- TaPt7 (I4/mmm): EAM (force field) bulk modulus B 238 GPa
- RuNi3Ag3Al (R3m): r²SCAN magnetic moment 0.35 Bohr magnetons per atom
- chalcopyrite AgAlSe2, uniaxially strained by +1% along [001], zero transverse strain: GLLB-SC calculated band-gap energy 2.55 eV; vs measured: unstrained AgAlSe2 (I-42d): band gap 2.55 eV
- C4H20Cl6Ir2O6 (P-1): HSE12 calculated band-gap energy 4.24 eV